Calculated properties

When AgPd5 (space group No. 123) is calculated with PET-OMat-S (machine-learned potential), the formation energy is 0.0 eV/atom. When BeRb2O2 (space group No. 139) is calculated with GGA-PBEsol, the elastic constant C13 is 21.55 GPa, the elastic constant C33 is 72.16 GPa, the elastic constant C44 is 5.22 GPa, the Poisson's ratio (Hill average) is 0.344, the longitudinal speed of sound in a polycrystal is 3.640 km/s and the transverse speed of sound in a polycrystal is 1.777 km/s. When RhAuF4 (space group No. 65) is calculated with r2SCAN+D3(BJ), the density is 6.835 g/cm³, the mean distance to the nearest neighbour is 2.053 Å, the lattice constant a is 7.638 Å, the lattice constant b is 7.895 Å, the lattice constant c is 3.028 Å and the mean distance from the Au site to its 6 nearest neighbours is 2.469 Å. When CuNi2Ru (space group No. 187) (+1% biaxial strain in the (11-20) plane) is calculated with PET-OMat-S (machine-learned potential), the lowest optical phonon at the zone centre (negative if imaginary) is 85.71 cm⁻¹. When ordered In0.25Al0.75Sb (space group No. 156) is calculated with HSE, the lattice constant a is 4.414 Å, the lattice constant c is 14.55 Å, the density is 4.618 g/cm³, the mean distance to the nearest neighbour is 2.692 Å, the shortest distance from In to its first shell of neighbours is 2.767 Å and the longest distance from In to its first shell of neighbours is 2.827 Å. We ran GW (G₀W₀@r2SCAN) on Al5P2AsBi2 (space group No. 119) (on the lattice of Al5P2AsSb2) and found that its computed band gap is 1.1 eV. When Ga6P2AsSb3 (space group No. 156) (+2.4% uniaxial strain along [0001]) is calculated with r²SCAN, the energy relative to the unstrained cell is 5.393 meV/atom and the uniaxial stress, positive in tension is 2.872 GPa. We ran GGA-PBEsol on AgHBrI (space group No. 6) and found that its volume is 26 Å³/atom. When HgTe (space group F-43m) (-2.4% biaxial strain in the (001) plane) is calculated with WC, the volume is 34 Å³/atom. Experimentally, unstrained HgTe (F-43m) has a volume of 33.70 Å³/atom (diffraction). When Ge3C (space group No. 164) (on the lattice of Si3C) is calculated with GGA-PBEsol, the lowest optical phonon at the zone centre (negative if imaginary) is -36.59 cm⁻¹. When ordered PbGe0.5Si0.5 (space group No. 24) is calculated with r²SCAN, the formation energy is 0.3 eV/atom. We ran GGA-PBEsol on In2AgLiSe3Te (space group No. 1) (remark: doubtful) and found that its mean electronic relative permittivity is 8.339 and its long-wavelength refractive index (mean over directions) is 2.888. When Mo3B4 (space group No. 71) is calculated with WC, the volume is 10 Å³/atom. We ran PET-MAD-S 1.6+D3(BJ) (machine-learned potential) on GeSiN2O (space group Cm) and found that its mean lattice thermal conductivity at 300 K is 69.75 W/(m K) and its mean lattice thermal conductivity at 300 K with a single isotope of each element is 75.05 W/(m K). We ran revPBE0 on RhLi3O4 (space group No. 65) and found that its computed band gap is 3.0 eV. We ran vdW-DF2 on zincblende AlN (at 4 GPa) and found that its computed smallest direct gap is 4.289 eV. When AlN (F-43m) is measured, the smallest direct gap is 5.93 eV (film, spectroscopic ellipsometry).